DFT results

With GGA-PBE, we obtain for lithium orthotellurate (Li₆TeO₆) (space group R-3) a lattice constant a of 5.793 Å, a lattice constant c of 13.66 Å, a density of 3.329 g/cm³, a mean distance to the nearest neighbour of 1.925 Å, a shortest distance from Li to its first shell of neighbours of 1.922 Å and a longest distance from Li to its first shell of neighbours of 2.107 Å. Measurements on it find a = 7.92, c = 6.964 Å (diffraction).
With PET-MAD-S 1.6 (machine-learned potential), we obtain for Ge5SiN8 (space group I-4) (+1.2% biaxial strain in the (001) plane) an energy relative to the unstrained cell of 2.885 meV/atom and a mean in-plane stress, positive in tension of 3.500 GPa.
Calculations on SnSi₂ (space group I4/mmm) with PW91 yield a volume of 19.9 Å³ per atom.
With PBEsol+D3, we obtain for wurtzite magnesium monoxide (space group P6₃mc) (pressure: 3 GPa) an electron effective mass of 0.35 electron masses.
Calculations on HfTi₂PbO₆ (space group P4/mmm) with MACE-MPA-0 (machine-learned potential) (remark: doubtful: it relaxed to a cell whose proportions differ from the given one's by over 8%) yield a volume of 11.8 Å³ per atom.
Calculations on V₆SbN₂ (space group P312) with PW91 yield a formation energy of -0.28 eV per atom.
With PET-OMat-S (machine-learned potential), we obtain for MgZnSSe (space group Pmm2) a volume of 23.4 Å³ per atom.
Calculations on WMoO6 (space group P4/mmm) with PET-OMat-S (machine-learned potential) yield an elastic constant C44 of 76.36 GPa.
Calculations on ZnMnS₂ (space group Cm) (biaxially strained by +0.75% in the (001) plane) with GGA-PBEsol yield a volume of 19.7 Å³ per atom.
Calculations on Rh₃Th (space group Pm-3m) with r²SCAN+SOC yield a formation energy of -0.75 eV per atom. In experiments on it, the formation enthalpy is -0.8335 eV/atom (cubic, 298 K).
Calculations on Bi2FeAlO6 (space group Pmm2) with vdW-DF-C09 (remark: not the ground state) yield a magnetic moment of 0.50 μB per atom.
With GGA-PBEsol, we obtain for Zn₂GeSnO₆ (space group R3) a density of 6.503 g/cm³, a mean distance to the nearest neighbour of 1.952 Å, a lattice constant a of 5.166 Å, a lattice constant c of 13.86 Å and a mean distance from the Sn site to its 6 nearest neighbours of 2.076 Å.